First-principles data

We ran GW (G₀W₀@PBE) on 3C-SiC [F-43m] (at 10 GPa) and found that its calculated smallest direct gap is 5.657 eV. When SiC (3C, F-43m) at ambient pressure is measured, the smallest direct gap is 5.8 eV (X5v-X1c critical point transition, assigned with band calculation, reflectivity).

We ran rev-vdW-DF2 on SnHfPb$_{2}$O$_{6}$ [P4mm] (-1% biaxial strain parallel to (001)) and found that its calculated smallest direct gap is 2.708 eV.

When K2Sn2AsSb [P3m1] (-1% uniaxial strain along [1-100]) is calculated with HSE06 (remark: doubtful: the step to a band edge, which was taken from another method's bands, may not hold here), the calculated smallest direct gap is 0.572 eV.

We ran SCC-DFTB (tight binding) on lonsdaleite (C) [P6$_{3}$/mmc] (+1% biaxial strain parallel to (0001)) and found that its calculated smallest direct gap is 6.415 eV. Experimentally, unstrained C (diamond, Fd-3m) has a smallest direct gap of 7.3 eV.

When Cs$_{2}$S$_{3}$ [Cmc2$_{1}$] is calculated with r²SCAN+D3(BJ), the calculated smallest direct gap is 1.712 eV.

When Ge3Sn3N8 [P-6] is calculated with PBE0, the calculated smallest direct gap is 2.556 eV.

When tetragonal PbTiO3 [P4mm] is calculated with PBEsol, the calculated smallest direct gap is 2.317 eV.

We ran GW (G₀W₀@PBE) on Mg$_{2}$STe [P3m1] (-2.4% biaxial strain parallel to (11$\bar{2}$0)) and found that its calculated smallest direct gap is 2.678 eV.

We ran GW (G₀W₀@PBE) on Mg$_{5}$Se$_{2}$Te$_{3}$ [C2/m] ([100]–[010] shear strain: +3.38%) and found that its calculated smallest direct gap is 1.682 eV.

We ran GW (G₀W₀@PBE) on α-PbCsBr$_{3}$ and found that its calculated smallest direct gap is 2.427 eV.

When gamma-Si$_{3}$N$_{4}$ [Fd$\bar{3}$m] is calculated with r²SCAN, the calculated smallest direct gap is 3.924 eV. When Si3N4 (Fd-3m) is measured, the band gap is 4.8 eV (cubic spinel, powder, soft X-ray absorption and emission spectroscopy).

We ran PBE on PbB$_{2}$SnO$_{6}$ [R$\bar{3}$] and found that its calculated smallest direct gap is 3.684 eV.

When half-Heusler SnPdHf is calculated with GW (G₀W₀@PBEsol), the calculated smallest direct gap is 1.837 eV.

We ran GFN1-xTB (tight binding) on Ge [P43212] (+1.5% uniaxial strain along [110]) and found that its calculated smallest direct gap is 0.475 eV.

We ran HSE06@PBE on HfMg$_{4}$SiO$_{8}$ [C2/m] and found that its calculated smallest direct gap is 5.256 eV.

When orthorhombic Ag2SO4 [Fddd] is calculated with HSE06@PBE, the calculated smallest direct gap is 3.221 eV.

We ran HSE06@PBE on GaIn$_{2}$PAs$_{2}$ [P$\bar{4}$m2] and found that its calculated smallest direct gap is 0.770 eV.

We ran PBE on Zn$_{2}$Mg$_{5}$O$_{7}$ [C2/m] and found that its calculated smallest direct gap is 3.446 eV.

When Pb$_{3}$S$_{2}$Se [I4/mmm] (+1% biaxial strain parallel to (001)) is calculated with PBE, the calculated smallest direct gap is 0.319 eV.

We ran PBE on BaBPF10 [P-62m] (+1.5% biaxial strain in the (0001) plane) and found that its calculated smallest direct gap is 7.200 eV.

We ran GW (G₀W₀@PBE) on Zn$_{3}$S$_{2}$Se [P3m1] (at a pressure of 3 GPa) and found that its calculated smallest direct gap is 2.589 eV.

When Al$_{2}$Ga$_{2}$SbAs$_{3}$ [Fmm2] is calculated with HSE06@PBE, the calculated smallest direct gap is 1.376 eV.

We ran GW (G₀W₀@LDA) on NaCl-type TlI and found that its calculated smallest direct gap is 3.008 eV. Experiment gives TlI (Cmcm) a band gap of 2.87 eV (single crystal, 2 K, polarised reflectance).

We ran HSE06 on HfSiC$_{2}$ [P3m1] (-1.5% biaxial strain in (11$\bar{2}$0), no Poisson relaxation) and found that its calculated smallest direct gap is 1.615 eV.

We ran PBE0 on AlGaSb$_{2}$ [P3m1] (-1.5% biaxial strain parallel to (11$\bar{2}$0)) and found that its calculated smallest direct gap is 1.207 eV.

We ran PBEsol on R-Nb$_{2}$O$_{5}$ [C2/m] (uniaxial strain ∥ [100]: +1%) and found that its calculated smallest direct gap is 2.818 eV. When unstrained Nb2O5 (orthorhombic T-phase, Pbam) is measured, the band gap is 3.42 eV (powder, UV-vis spectroscopy).

When AgTaO3 [Pm-3m] is calculated with HSE06@PBE, the calculated smallest direct gap is 4.161 eV.

We ran HSE06@PBE on GeSi2C3 [P3m1] and found that its calculated smallest direct gap is 4.101 eV.

When nevskite (BiSe) (+1% biaxial strain parallel to (0001)) is calculated with PBE0, the calculated smallest direct gap is 0.759 eV.

When Na3InF6 [Fm-3m] is calculated with HSE06@PBE, the calculated smallest direct gap is 6.955 eV.

When TaAlSr$_{2}$O$_{6}$ [P4/mmm] is calculated with PBE, the calculated smallest direct gap is 1.708 eV.

When Al$_{2}$Ga$_{3}$P$_{4}$As [Cm] (uniaxial [001] strain of +3%, laterally clamped) is calculated with HSE06@PBE, the calculated smallest direct gap is 2.461 eV.